First-principles data

Mn6PtAl (Pm-3) by DFT (LDA) => N(E) within ~0.2 eV of E_F 1.657 states/eV per atom, degree of spin polarisation around E_F 23.62 %, largest atomic spin magnetic moment 2.571 Bohr magnetons
Cr3Al2B2 (Cmmm) by PET-OMat-S (machine-learned potential) (remark: not the ground state) => lowest optical phonon frequency at Γ (imaginary shown as negative) 155.2 cm-1
Y6ScGaN8 (P2/m), +3% biaxial strain in the (001) plane by DFT (LDA) => theoretical band gap E_g 0.19 eV
Ba2Ca2AsBiS (I4mm) by DFT (PBEsol) => heat of formation -1.34 eV/atom
Ta5Ni (Cmmm) by DFT (PBEsol) => volume 16.5 A^3/atom
LiScHf2O6 (R3), in the LiScPb2O6 lattice by N12-SX => theoretical band gap E_g 6.42 eV
Sc4Te3S4 (C2/m), in the Y4Te3S4 lattice by hybrid DFT (HSE06) => average nearest-neighbor distance 2.670 Å, Sc-site bond length averaged over the 7 nearest neighbours 2.936 Å
Ca2ScNbO6 (P4/mmm) by MS2 => reciprocal of the direction-averaged inverse hole effective mass 1.371 m0
Mn2FePd9 (P-3m1), in the Mn2FeNi9 lattice by HISS => theoretical band gap E_g 0.00 eV
KRuBi2O6 (R3), ε_biax = -2.4% in the (0001) plane by DFT (PBEsol) => strain perpendicular to the (0001) plane 3.134 %
In6PBi2Sb3 (Cm), under uniaxial strain of +1% in the [001] direction by DFT (r2SCAN) => distance from antimony to the furthest atom in its first coordination sphere 2.928 Å, mean lateral strain ε_lat -0.295 %
Fe4O5 (I4/m) by DFT (r2SCAN) => volume 11.4 A^3/atom [expt.: Fe4O5 (Cmcm): volume = 9.94 Å³/atom (diffraction)]
Ca2OF2 (P-3m1) by SevenNet-l3i5 (machine-learned potential) => single-crystal elastic constant C44 51.85 GPa, Poisson's ratio (Voigt–Reuss–Hill average) 0.301, longitudinal acoustic velocity (polycrystalline average) 6.402 km/s, polycrystalline shear wave velocity 3.414 km/s, Debye temperature Θ_D from the average sound velocity 470.9 K
InBiNb2O8 (I-4) by GAM => reciprocal of the direction-averaged inverse hole effective mass 2.071 m0
HgZnSSe (R3m) by DFT (r2SCAN) => heat of formation -0.51 eV/atom
Ag2MgSiO4 (I-4) by hybrid DFT (HSE06) => theoretical minimum vertical band gap 2.821 eV